Simulation summary

Task: estimate the evGW0@PBEsol result for B8P6SbAs [Amm2] (-1.2% uniaxial strain along [001]).
Answer: computed band-gap energy 1.5 eV

Q: What does DFT-HSE06 give for RbAsH4 [C2]?
A: The computed band-gap energy is 2.7 eV.

Q: What does DFT-r2SCAN give for In4Al3P5As2 [R3m] (at 6 GPa)?
A: The computed band-gap energy is 1.3 eV.

Q: What does DFT-HSE06 give for parawollastonite-type CdSiO3 (+1% uniaxial strain along [010])?
A: The computed band-gap energy is 4.4 eV.
Measurements on unstrained CdSiO3 (P21/c) find a band gap of 5.1 eV (powder, 10 K, synchrotron UV-VUV luminescence excitation edge).

Task: estimate the DFT-HSE06 result for gamma′-TaCo3.
Answer: computed band-gap energy 0.0 eV

Q: What does DFT-r2SCAN give for PdAs2O6 [P-31m] (-0.5% biaxial strain in the (10-10) plane)?
A: The computed band-gap energy is 0.0 eV.

Task: estimate the GAM result for Cd2PbSiP4 [I-42m] (on the lattice of Cd2PbSiAs4).
Answer: computed band-gap energy 0.0 eV

Q: What does DFT-HSE06 give for K2InBiI6 [R3]?
A: The computed band-gap energy is 1.9 eV.

Task: estimate the DFT-HSE06 result for Ga3B3As4Bi2 [P3m1] (+1.5% uniaxial strain along [11-20]).
Answer: computed band-gap energy 0.3 eV

Q: What does DFT-HSE06 give for orthorhombic Cu2ZnGeS4 (+1.6% uniaxial strain along [010])?
A: The computed band-gap energy is 1.8 eV.
As measured, unstrained Cu2ZnGeS4 (Pmn21) has a band gap of 2.02 eV (300 K, polarized absorption).

Q: What does vdW-DF2 give for V3Mo2Cr4 [P-3m1] (+4.5% shear strain between [1-100] and [11-20])?
A: The computed band-gap energy is 0.0 eV.

Task: estimate the DFT-PBEsol result for BaSr2O3 [C2/m].
Answer: computed band-gap energy 2.7 eV

Task: estimate the HISS+SOC result for Pt6GaGe [I-42m] (+1.6% biaxial strain in the (001) plane, other dimensions held).
Answer: computed band-gap energy 0.0 eV

Q: What does DFT-HSE06 give for Zr3ReAl3Si2 [P-62m]?
A: The computed band-gap energy is 0.0 eV.

Q: What does rVV10+SOC give for C32H22CuN8O4S4 [P1]?
A: The computed band-gap energy is 0.3 eV.

Task: estimate the DFT-r2SCAN result for RuBi2 [C2/m].
Answer: computed band-gap energy 0.0 eV

Task: estimate the DFT-HSE06 result for CuCrO2 [P63/mmc] (+0.75% biaxial strain in the (0001) plane).
Answer: computed band-gap energy 3.1 eV
When unstrained CuCrO2 (R-3m) is measured, the band gap is 3.2 eV.

Q: What does DFT-HSE06 give for CrAl4 [I4/m] (spins alternating (110) planes)?
A: The computed band-gap energy is 0.0 eV.

Q: What does Hartree-Fock give for Ca3SiO [Imma] (+0.5% uniaxial strain along [010])?
A: The computed band-gap energy is 5.3 eV.
When unstrained Ca3SiO (Imma) is measured, the band gap is 0.87 eV (powder, diffuse reflectance).

Q: What does DFT-PBEsol give for SbIn3S4Te2 [Cm]?
A: The computed band-gap energy is 1.4 eV.

Task: estimate the DFT-HSE06 result for Cs2K4I5Br [Amm2] (+3.6% shear strain between [001] and [010]).
Answer: computed band-gap energy 4.8 eV

Q: What does DFT-HSE06 give for UCu5 [F-43m]?
A: The computed band-gap energy is 0.0 eV.
As measured, it has a band gap of 0 eV (a metal, no gap).

Q: What does HSEsol give for Pd2Ni3In2 [C2/m] (+3% shear strain between [100] and [010])?
A: The computed band-gap energy is 0.0 eV.

Q: What does B1WC give for SrMg3PbN4 [P1] (Cm order with 46% unlike pairs) (remark: doubtful: a label or description may not fit the structure that was computed)?
A: The computed band-gap energy is 1.5 eV.

Task: estimate the PBEsol+U result for Cd3SnSi2O8 [C2/m].
Answer: computed band-gap energy 1.5 eV

Task: estimate the DFT-HSE06 result for InGa2BN4 [P-4m2].
Answer: computed band-gap energy 2.4 eV

Q: What does DFT-PBEsol give for YbNi2Ge2 [I4/mmm] (+3% uniaxial strain along [001], other dimensions held) (remark: 4f levels left out)?
A: The computed band-gap energy is 0.0 eV.
Experimentally, unstrained YbNi2Ge2 (I4/mmm) has a band gap of 0 eV (a metal, no gap).

Q: What does DFT (LDA) give for NaCaP [F-43m]?
A: The computed band-gap energy is 1.8 eV.

Q: What does DFT-r2SCAN give for InF3 [R-3c] (-2% biaxial strain in the (0001) plane)?
A: The computed band-gap energy is 5.1 eV.
Experimentally, unstrained InF3 (R-3c) has a band gap of 8.2 eV.

Q: What does HSE06+D3(BJ) give for Sn2PtS6 [C2/m] (at 6 GPa)?
A: The computed band-gap energy is 1.4 eV.

Q: What does PBE0 give for Zn2Hg2SSe3 [R3m]?
A: The computed band-gap energy is 1.2 eV.

Task: estimate the optB86b-vdW result for TaNb2Ni2Al7 [Cm] (+3% uniaxial strain along [010], other dimensions held).
Answer: computed band-gap energy 0.0 eV